First-principles data

DFT-PBEsol predicts that In5AlAs3P3 (P3m1) has an elastic constant C33 of 120.6 GPa, an elastic constant C44 of 26.91 GPa, a Poisson's ratio (Hill average) of 0.291, a Vickers hardness (empirical estimate) of 4.656 GPa, a longitudinal speed of sound in a polycrystal of 4.611 km/s and a transverse speed of sound in a polycrystal of 2.503 km/s. DD-r2SCANH gives Al3BNP3 (Cm, monoclinic) (at 2 GPa) a calculated smallest direct gap of 1.134 eV. r2SCAN+D3(BJ)+SOC predicts that InAl2GaN2Sb2 (Pm, monoclinic) has an energy of formation of -0.31 eV per atom. RPA@r2SCAN predicts that B2Al2NP3 (C2, monoclinic) has an energy of formation of -0.51 eV per atom. hybrid DFT (HSE06) gives hafnium copper germanide (HfCuGe) (P63mc, hexagonal) (on the lattice of HfCuSn) a lowest optical phonon at the zone centre (negative if imaginary) of 80.73 cm⁻¹. vdW-DF2 gives MgSnF6 (P312) (remark: doubtful) a hole mass (harmonic mean over directions) of 3.739 m_e. hybrid DFT (HSE06) predicts that lanthanum copper oxide (La2CuO2) (I4/mmm, tetragonal) has a calculated band gap of 0.00 eV. TM predicts that Cd6TeSe5 (P31m, trigonal) has an energy of formation of -0.48 eV per atom. HSEsol gives sodium silver gallium telluride (NaAgGa2Te4) (I-4, tetragonal) a volume of 31.4 Å³ per atom. TM predicts that the Pt-Cu-Li compound Pt2CuLi (Pmmm, orthorhombic) has a density of states within about 0.2 eV of the Fermi level of 0.740 states/eV per atom and a mean Fermi velocity of 3.982 10⁵ m/s. DFT (r2SCAN) predicts that calcium orthogermanate (Ca2GeO4) (Ama2, orthorhombic) has an energy of formation of -2.72 eV per atom. PBEsol+U+D3(BJ)-ATM gives beryllium zinc sulfide (BeZn2S3) (P3m1, trigonal) (at 1 GPa) a calculated smallest direct gap of 3.050 eV. DFT-PBEsol predicts that magnesium zinc sulfide (MgZnS2) (Pmc21, orthorhombic) (remark: without LO-TO splitting) has a top optical phonon of 351 cm⁻¹. DFT-PBEsol predicts that KAgZn3S2O2 (Cm, monoclinic) (remark: doubtful) has a static permittivity of 19.2. r2SCAN+rVV10 predicts that PNbO4 (Cmcm) has a calculated band gap of 2.37 eV. r2SCAN+rVV10 gives manganese disulfide (MnS2) (R-3m, rhombohedral) (+3.6% biaxial strain in the (0001) plane, other dimensions held) a net moment of 1.00 μB per atom. optB88-vdW predicts that Cd4SbAsBr2 (I-4) has a hole mass (harmonic mean over directions) of 0.869 m_e. DFT (LDA) gives NbTe2 (R3m) a density of states within about 0.2 eV of the Fermi level of 0.978 states/eV per atom and a mean Fermi velocity of 2.464 10⁵ m/s. HISS+SOC gives L12 TaRh3 (+1.2% uniaxial strain along [001]) a volume of 14.2 Å³ per atom. When unstrained TaRh3 (Pm-3m) is measured, the volume is 14.38 Å³/atom (diffraction). hybrid DFT (HSE06) gives the Ta-Ir-Ga compound TaIr2Ga (I4/mmm, tetragonal) a density of states within about 0.2 eV of the Fermi level of 0.084 states/eV per atom. PET-OMat-S (machine-learned potential) predicts that lithium thallium gallium telluride (Li2TlGaTe4) (I-4, tetragonal) has a bulk modulus of 24 GPa. r2SCAN+D3(BJ)-ATM predicts that Na2Al2SSe3 (C2, monoclinic) has a mean electron mass of 0.26 electron masses. DFT-PBEsol gives lead zinc sulfide (Pb3Zn2S5) (R-3m, rhombohedral) (remark: without LO-TO splitting) a top optical phonon of 261 cm⁻¹. hybrid DFT (HSE06) gives the W-Rh compound WRh4 (I4/mmm, tetragonal) (remark: without LO-TO splitting) a top optical phonon of 254 cm⁻¹. BEEF-vdW predicts that Y2ZrC3 (I4/mmm) has an energy of formation of -0.33 eV per atom. DFT-PBEsol gives SrYZn (P4/nmm) an energy of formation of -0.10 eV per atom. MACE-MPA-0 (machine-learned potential) gives lanthanum aluminum oxide (La6Al2O) (Fm-3m, cubic) (+1.5% uniaxial strain along [110], other dimensions held) an energy relative to the unstrained cell of 1.451 meV/atom and a uniaxial stress, positive in tension of 1.079 GPa. hybrid DFT (HSE06) predicts that the Sr-Pd-In compound SrPd2In (P63/mmc, hexagonal) (-0.5% uniaxial strain along [11-20]) has a density of states within about 0.2 eV of the Fermi level of 0.377 states/eV per atom, an energy relative to the unstrained cell of 0.248 meV/atom and a uniaxial stress, positive in tension of -0.607 GPa. DFT (r2SCAN) gives tantalum nickel boride (TaNiB4) (Cmmm, orthorhombic) an energy of formation of -0.28 eV per atom. DFT-PBEsol predicts that MgZnCd2Te4 (Cm) (remark: doubtful) has a static permittivity of 10.7. DFT-PBEsol gives tin tantalum germanide (SnTaGe2) (Pmc21, orthorhombic) a density of states within about 0.2 eV of the Fermi level of 0.532 states/eV per atom. MS2 gives calcium nickel zinc silicide (CaNiZnSi2) (I-4m2, tetragonal) a density of states within about 0.2 eV of the Fermi level of 0.371 states/eV per atom.